First-principles data

[r²SCAN] Cr2MoVGe in R3m, #160, non-spin-polarized: bulk modulus = 237 GPa
[r2SCAN+U] MgMo2O7 (magnesium dimolybdate) in R-3, #148: volume = 19 Å³/atom; vs measured: MgMo2O7 (P21/c): volume 15.68 Å³/atom (diffraction)
[r²SCAN] GdB2C in Cmmm, #65: largest atomic moment = 6.91 μB, magnetisation = 0.00 T, size of the spin polarisation at Fermi level = 0.0 %, lead of parallel spins over the best other order = -12.1 meV per magnetic atom
[r²SCAN] AuBF4 in Cmcm: density = 5.17 g/cm³, energy above competing phases = 63 meV/atom, cohesive energy = 4.38 eV/atom